First-principles data

pirquitasite (Ag$_{2}$ZnSnS$_{4}$) [I$\bar{4}$]
functional: r²SCAN
cell volume per atom: 23 Å3/atom

tetragonal RbKNa$_{2}$S$_{2}$ [P4mm]
functional: vdW-DF
cell volume per atom: 29 Å3/atom

orthorhombic Ir$_{2}$Ru [Immm]
functional: r2SCAN+SOC
cell volume per atom: 14 Å3/atom

tetragonal Ge$_{5}$Se$_{4}$Te [I4/mmm]
functional: r²SCAN
cell volume per atom: 23 Å3/atom

tetragonal InHCl [I4/mmm], P = 4 GPa
functional: PET-OMAD-S (machine-learned potential)
cell volume per atom: 19 Å3/atom

monoclinic MnPtNi$_{2}$ [C2/m]
functional: GGA-PBEsol
cell volume per atom: 12 Å3/atom

orthorhombic BTe [Fmm2]
functional: r2SCAN+D3(BJ)
cell volume per atom: 21 Å3/atom

tetragonal Co$_{3}$CuAl$_{2}$ [P4mm], ε$_{biax}$ = +3% in the (001) plane
functional: optB88-vdW
cell volume per atom: 12 Å3/atom

triclinic TaHfC [P$\bar{1}$]
functional: SevenNet-l3i5 (machine-learned potential)
cell volume per atom: 15 Å3/atom

monoclinic Zn$_{3}$SbI$_{3}$ [Pm]
functional: GGA-PBEsol
cell volume per atom: 33 Å3/atom

trigonal LiTlZrF$_{6}$ [P312]
functional: AM05
cell volume per atom: 18 Å3/atom

NaNiCl₃ [R-3]
functional: MACE-MPA-0 (machine-learned potential)
cell volume per atom: 22 Å3/atom

rhombohedral Ta$_{2}$RuAl$_{3}$ [R$\bar{3}$m]
functional: HSE
cell volume per atom: 15 Å3/atom

tetragonal KLi$_{4}$CuO$_{2}$Se [P4/mmm]
functional: r²SCAN
cell volume per atom: 17 Å3/atom

tetragonal CaSiN$_{2}$ [I$\bar{4}$2d]
functional: HSE
cell volume per atom: 12 Å3/atom
experiment: CaSiN2 (Pbca): volume = 12.11 Å³/atom (150 K, diffraction)

Ga3Al2Bi3Sb2 [C2]
functional: BEEF-vdW
cell volume per atom: 33 Å3/atom